Relaxed structures from a DFT study of Sr on Mo's site in MoTe2 (P63/mmc)

They can include metastable forms and reference structures, such as a clean host or a free molecule. Learned potentials proposed many of the starting structures, and made any amorphous part.

A periodic cell (Mo17SrTe36), relaxed in DD-RSH-CAM with forces of up to 0.10 eV/Å left:
54
Lattice="10.6266 0 0 5.3133 9.2029 0 0 0 14.1809" pbc="T T T"
Te 2.069 0.837 1.633
Te 10.618 4.45 1.627
Te 8.591 0.873 1.652
Te 5.329 0.997 1.665
Te 8.923 7.187 1.693
Te 12.368 7.19 1.674
Te 3.47 4.051 1.846
Te 7.114 4.068 1.843
Te 5.303 7.196 1.854
Sr 10.661 2.077 3.476
Mo 3.735 1.936 3.568
Mo 6.908 1.953 3.574
Mo 5.289 5.087 3.57
Mo 8.828 5.305 3.567
Mo 12.394 5.324 3.567
Mo 7.26 8.063 3.556
Mo 13.987 8.092 3.566
Mo 10.652 8.2 3.56
Te 3.467 4.049 5.287
Te 7.12 4.067 5.293
Te 5.311 7.205 5.275
Te 2.013 0.865 5.42
Te 8.65 0.907 5.409
Te 10.613 4.379 5.447
Te 8.921 7.19 5.435
Te 5.322 0.988 5.463
Te 12.366 7.186 5.455
Te 7.082 2.046 8.849
Te 10.627 2.045 8.846
Te 5.31 5.112 8.837
Te 8.85 5.112 8.849
Te 12.4 5.111 8.848
Te 14.169 8.18 8.847
Te 3.543 2.046 8.851
Te 7.081 8.178 8.85
Te 10.626 8.183 8.853
Mo 1.775 1.026 10.623
Mo 5.317 1.029 10.621
Mo 8.861 1.028 10.62
Mo 3.552 4.097 10.619
Mo 7.079 4.097 10.618
Mo 10.63 4.095 10.62
Mo 5.316 7.153 10.617
Mo 8.856 7.16 10.618
Mo 12.403 7.16 10.618
Te 3.544 2.049 12.391
Te 7.084 2.048 12.389
Te 10.625 2.045 12.397
Te 5.312 5.112 12.4
Te 8.847 5.111 12.387
Te 12.403 5.112 12.388
Te 7.08 8.171 12.39
Te 10.626 8.177 12.388
Te 14.17 8.175 12.388

A periodic cell (Mo17SrTe36, charge -1, atomic moments summing to 0.9 μB), relaxed in DD-RSH-CAM:
54
Lattice="10.6266 0 0 5.3133 9.2029 0 0 0 14.1809" pbc="T T T"
Te 2.023 0.876 1.609
Te 8.645 0.902 1.63
Te 10.63 4.393 1.615
Te 5.337 0.995 1.658
Te 8.901 7.185 1.723
Te 12.378 7.2 1.66
Te 3.473 4.053 1.815
Te 7.101 4.066 1.818
Te 5.296 7.187 1.824
Mo 3.704 1.934 3.542
Mo 6.947 1.942 3.542
Sr 10.667 2.068 3.541
Mo 5.276 5.089 3.542
Mo 8.855 5.244 3.543
Mo 12.387 5.31 3.543
Mo 7.203 8.114 3.542
Mo 14.003 8.114 3.543
Mo 10.668 8.208 3.542
Te 3.474 4.052 5.269
Te 7.101 4.065 5.266
Te 5.298 7.188 5.263
Te 5.338 0.993 5.426
Te 8.902 7.183 5.362
Te 12.379 7.198 5.426
Te 2.024 0.875 5.471
Te 8.646 0.902 5.454
Te 10.63 4.388 5.472
Te 5.311 5.112 8.847
Te 3.545 2.048 8.861
Te 7.082 2.047 8.861
Te 10.627 2.045 8.855
Te 8.848 5.112 8.858
Te 12.401 5.113 8.859
Te 7.08 8.175 8.859
Te 10.622 8.18 8.86
Te 14.17 8.18 8.858
Mo 1.777 1.024 10.632
Mo 5.317 1.027 10.633
Mo 8.861 1.028 10.632
Mo 3.552 4.097 10.632
Mo 7.079 4.097 10.632
Mo 10.629 4.098 10.631
Mo 5.315 7.152 10.632
Mo 8.854 7.159 10.632
Mo 12.402 7.162 10.63
Te 3.543 2.047 12.405
Te 7.085 2.047 12.406
Te 10.627 2.046 12.408
Te 5.312 5.111 12.417
Te 8.848 5.112 12.404
Te 12.402 5.114 12.402
Te 7.08 8.174 12.405
Te 10.624 8.177 12.403
Te 14.17 8.178 12.403

A periodic cell (Mo17SrTe36, charge -2, atomic moments summing to 1.8 μB), relaxed in DD-RSH-CAM:
54
Lattice="10.6266 0 0 5.3133 9.2029 0 0 0 14.1809" pbc="T T T"
Te 2.004 0.882 1.609
Te 8.666 0.906 1.631
Te 10.617 4.38 1.604
Te 5.337 0.988 1.678
Te 8.888 7.179 1.7
Te 12.378 7.196 1.687
Te 7.106 4.068 1.812
Te 5.306 7.192 1.814
Te 3.481 4.055 1.854
Mo 3.676 1.894 3.542
Mo 6.98 1.96 3.542
Sr 10.665 2.091 3.541
Mo 5.314 5.12 3.542
Mo 8.845 5.26 3.543
Mo 12.338 5.3 3.543
Mo 7.209 8.107 3.542
Mo 14.046 8.133 3.543
Mo 10.643 8.189 3.542
Te 3.481 4.054 5.23
Te 7.106 4.068 5.271
Te 5.307 7.193 5.272
Te 5.338 0.985 5.407
Te 8.888 7.177 5.384
Te 12.379 7.193 5.398
Te 2.005 0.882 5.471
Te 8.667 0.906 5.453
Te 10.617 4.375 5.482
Te 5.31 5.112 8.845
Te 3.545 2.047 8.857
Te 7.082 2.047 8.858
Te 10.628 2.045 8.855
Te 8.848 5.111 8.856
Te 12.401 5.113 8.855
Te 7.081 8.175 8.857
Te 10.623 8.18 8.856
Te 14.168 8.179 8.855
Mo 1.779 1.024 10.632
Mo 5.317 1.026 10.634
Mo 8.86 1.026 10.632
Mo 3.551 4.096 10.632
Mo 7.079 4.097 10.632
Mo 10.63 4.098 10.632
Mo 5.315 7.153 10.632
Mo 8.855 7.159 10.631
Mo 12.401 7.161 10.631
Te 3.544 2.046 12.409
Te 7.084 2.046 12.408
Te 10.628 2.045 12.409
Te 5.311 5.111 12.419
Te 8.849 5.111 12.406
Te 12.402 5.113 12.406
Te 7.081 8.174 12.408
Te 10.624 8.176 12.407
Te 14.168 8.177 12.406

A periodic cell (Mo17SrTe36, charge -3, atomic moments summing to 0.9 μB), relaxed in DD-RSH-CAM:
54
Lattice="10.6266 0 0 5.3133 9.2029 0 0 0 14.1809" pbc="T T T"
Te 1.989 0.887 1.605
Te 8.672 0.918 1.585
Te 10.618 4.359 1.607
Te 5.338 0.99 1.679
Te 8.889 7.186 1.706
Te 12.383 7.206 1.687
Te 7.115 4.074 1.82
Te 5.315 7.189 1.821
Te 3.473 4.05 1.864
Mo 3.664 1.881 3.542
Mo 6.979 1.947 3.54
Sr 10.634 2.054 3.541
Mo 5.313 5.112 3.542
Mo 8.869 5.257 3.541
Mo 12.319 5.298 3.542
Mo 7.207 8.121 3.543
Mo 14.043 8.138 3.545
Mo 10.65 8.202 3.542
Te 3.474 4.05 5.22
Te 7.116 4.073 5.26
Te 5.316 7.188 5.268
Te 5.342 0.989 5.404
Te 8.891 7.183 5.378
Te 12.382 7.202 5.399
Te 1.99 0.887 5.477
Te 8.673 0.917 5.498
Te 10.617 4.356 5.478
Te 5.311 5.112 8.841
Te 3.546 2.047 8.855
Te 7.083 2.047 8.857
Te 10.629 2.047 8.854
Te 8.848 5.113 8.853
Te 12.401 5.114 8.852
Te 7.08 8.175 8.854
Te 10.623 8.181 8.854
Te 14.172 8.181 8.852
Mo 1.78 1.023 10.632
Mo 5.318 1.026 10.634
Mo 8.86 1.027 10.632
Mo 3.552 4.097 10.632
Mo 7.078 4.098 10.632
Mo 10.63 4.101 10.633
Mo 5.316 7.15 10.632
Mo 8.854 7.159 10.632
Mo 12.403 7.162 10.63
Te 3.545 2.047 12.412
Te 7.087 2.046 12.412
Te 10.629 2.047 12.41
Te 5.311 5.111 12.423
Te 8.848 5.112 12.41
Te 12.402 5.115 12.409
Te 7.08 8.174 12.411
Te 10.625 8.176 12.409
Te 14.171 8.178 12.408

A periodic cell (Mo17SrTe36, charge -4), relaxed in DD-RSH-CAM:
54
Lattice="10.6266 0 0 5.3133 9.2029 0 0 0 14.1809" pbc="T T T"
Te 1.977 0.885 1.606
Te 8.655 0.894 1.605
Te 10.624 4.321 1.611
Te 5.322 0.987 1.718
Te 12.383 7.168 1.724
Te 3.497 4.049 1.841
Te 7.109 4.062 1.817
Te 5.312 7.174 1.821
Te 8.874 7.157 1.756
Mo 3.628 1.927 3.546
Mo 6.991 1.968 3.542
Sr 10.624 2.025 3.545
Mo 5.312 5.099 3.545
Mo 8.872 5.186 3.545
Mo 12.35 5.221 3.544
Mo 7.165 8.133 3.546
Mo 14.072 8.116 3.549
Mo 10.638 8.176 3.545
Te 3.498 4.052 5.249
Te 7.11 4.06 5.267
Te 5.312 7.17 5.276
Te 8.875 7.156 5.335
Te 5.325 0.986 5.372
Te 12.382 7.164 5.367
Te 1.98 0.884 5.483
Te 8.656 0.893 5.485
Te 10.623 4.317 5.481
Te 5.311 5.1 8.841
Te 3.544 2.033 8.855
Te 7.081 2.032 8.858
Te 10.628 2.033 8.856
Te 8.85 5.098 8.853
Te 12.399 5.099 8.852
Te 7.08 8.16 8.853
Te 10.622 8.166 8.853
Te 14.169 8.165 8.851
Mo 1.779 1.008 10.634
Mo 5.314 1.013 10.639
Mo 8.858 1.012 10.636
Mo 3.552 4.083 10.636
Mo 7.078 4.084 10.636
Mo 10.628 4.088 10.638
Mo 5.315 7.136 10.636
Mo 8.853 7.144 10.636
Mo 12.401 7.145 10.633
Te 3.543 2.032 12.42
Te 7.084 2.032 12.42
Te 10.628 2.031 12.416
Te 5.313 5.097 12.43
Te 8.847 5.098 12.419
Te 12.401 5.1 12.416
Te 7.081 8.162 12.418
Te 10.624 8.162 12.418
Te 14.168 8.163 12.414

A periodic cell (Mo17SrTe36, atomic moments summing to 1.8 μB), relaxed in DD-RSH-CAM:
54
Lattice="10.6266 0 0 5.3133 9.2029 0 0 0 14.1809" pbc="T T T"
Te 2.048 0.855 1.614
Te 8.627 0.89 1.634
Te 10.624 4.443 1.641
Te 5.337 0.994 1.652
Te 8.918 7.194 1.7
Te 12.377 7.212 1.653
Te 3.463 4.047 1.829
Te 7.097 4.071 1.826
Te 5.293 7.178 1.834
Mo 6.929 1.948 3.547
Sr 10.658 2.063 3.513
Mo 7.213 8.092 3.539
Mo 10.664 8.209 3.548
Mo 3.721 1.925 3.554
Mo 5.272 5.082 3.551
Mo 8.837 5.258 3.559
Mo 12.388 5.326 3.554
Mo 13.995 8.099 3.553
Te 3.469 4.046 5.277
Te 7.093 4.065 5.277
Te 5.301 7.184 5.265
Te 2.037 0.865 5.442
Te 8.654 0.904 5.441
Te 5.353 0.987 5.449
Te 8.916 7.193 5.398
Te 12.375 7.201 5.447
Te 10.625 4.389 5.461
Te 5.31 5.112 8.843
Te 3.542 2.046 8.858
Te 7.085 2.049 8.859
Te 10.626 2.045 8.851
Te 8.847 5.113 8.858
Te 12.399 5.114 8.857
Te 7.078 8.177 8.857
Te 10.624 8.182 8.86
Te 14.173 8.181 8.854
Mo 1.773 1.026 10.63
Mo 5.319 1.029 10.629
Mo 8.863 1.028 10.628
Mo 3.552 4.097 10.626
Mo 7.077 4.099 10.628
Mo 10.629 4.093 10.626
Mo 5.316 7.149 10.626
Mo 8.856 7.161 10.628
Mo 12.405 7.163 10.626
Te 3.543 2.046 12.397
Te 7.086 2.049 12.4
Te 10.626 2.045 12.405
Te 5.311 5.109 12.411
Te 8.849 5.109 12.397
Te 12.401 5.112 12.395
Te 7.078 8.172 12.397
Te 10.627 8.178 12.396
Te 14.173 8.177 12.396

A periodic cell (Mo17SrTe36, charge -1, atomic moments summing to 2.7 μB), relaxed in DD-RSH-CAM:
54
Lattice="10.6266 0 0 5.3133 9.2029 0 0 0 14.1809" pbc="T T T"
Te 2 0.879 1.619
Te 8.646 0.904 1.612
Te 10.618 4.378 1.627
Te 5.325 0.997 1.7
Te 8.893 7.185 1.704
Te 12.382 7.192 1.699
Te 3.495 4.064 1.823
Te 7.111 4.077 1.811
Te 5.312 7.192 1.818
Mo 3.644 1.941 3.543
Mo 6.986 1.966 3.538
Sr 10.632 2.05 3.541
Mo 5.306 5.107 3.542
Mo 8.86 5.251 3.542
Mo 12.363 5.256 3.542
Mo 7.208 8.117 3.543
Mo 14.047 8.133 3.547
Mo 10.641 8.189 3.542
Te 3.497 4.063 5.262
Te 7.111 4.074 5.27
Te 5.314 7.19 5.271
Te 5.332 0.996 5.383
Te 8.896 7.181 5.381
Te 12.379 7.184 5.388
Te 2.004 0.876 5.46
Te 8.649 0.901 5.472
Te 10.617 4.368 5.462
Te 5.311 5.112 8.848
Te 3.545 2.047 8.859
Te 7.082 2.047 8.86
Te 10.628 2.046 8.856
Te 8.85 5.113 8.858
Te 12.401 5.114 8.857
Te 7.082 8.176 8.86
Te 10.625 8.18 8.857
Te 14.17 8.179 8.858
Mo 1.778 1.026 10.632
Mo 5.317 1.026 10.632
Mo 8.861 1.028 10.632
Mo 3.551 4.097 10.632
Mo 7.08 4.098 10.632
Mo 10.631 4.097 10.631
Mo 5.316 7.153 10.631
Mo 8.858 7.161 10.632
Mo 12.401 7.162 10.631
Te 3.545 2.046 12.406
Te 7.083 2.046 12.405
Te 10.628 2.046 12.407
Te 5.312 5.111 12.415
Te 8.851 5.113 12.403
Te 12.401 5.114 12.404
Te 7.082 8.175 12.405
Te 10.625 8.179 12.406
Te 14.17 8.178 12.403

A periodic cell (Mo17SrTe36, charge +1, atomic moments summing to 2.7 μB), relaxed in DD-RSH-CAM:
54
Lattice="10.6266 0 0 5.3133 9.2029 0 0 0 14.1809" pbc="T T T"
Te 2.084 0.818 1.636
Te 8.615 0.881 1.616
Te 10.608 4.481 1.65
Te 5.356 0.994 1.671
Te 8.926 7.198 1.694
Te 12.383 7.216 1.669
Te 7.083 4.07 1.84
Te 3.44 4.032 1.852
Te 5.292 7.17 1.854
Sr 10.651 2.06 3.464
Mo 3.73 1.908 3.577
Mo 6.945 1.952 3.569
Mo 5.259 5.072 3.571
Mo 8.823 5.262 3.571
Mo 12.376 5.344 3.579
Mo 7.215 8.079 3.566
Mo 14.002 8.111 3.568
Mo 10.669 8.208 3.562
Te 3.453 4.038 5.295
Te 7.086 4.068 5.299
Te 5.295 7.175 5.284
Te 2.012 0.872 5.432
Te 8.687 0.925 5.447
Te 10.617 4.38 5.439
Te 8.919 7.192 5.429
Te 5.365 0.989 5.462
Te 12.385 7.223 5.467
Te 3.541 2.043 8.848
Te 7.085 2.048 8.85
Te 10.626 2.045 8.843
Te 5.308 5.111 8.835
Te 8.85 5.113 8.849
Te 12.393 5.114 8.846
Te 7.079 8.179 8.848
Te 14.174 8.182 8.846
Te 10.625 8.183 8.854
Mo 1.774 1.026 10.618
Mo 5.319 1.03 10.618
Mo 8.864 1.029 10.618
Mo 3.55 4.096 10.612
Mo 7.079 4.099 10.613
Mo 10.629 4.094 10.616
Mo 5.316 7.15 10.614
Mo 8.857 7.162 10.616
Mo 12.406 7.163 10.613
Te 3.543 2.045 12.385
Te 10.627 2.045 12.394
Te 7.086 2.05 12.387
Te 5.309 5.108 12.395
Te 8.848 5.109 12.384
Te 12.402 5.113 12.383
Te 7.079 8.173 12.384
Te 10.629 8.178 12.383
Te 14.173 8.175 12.384
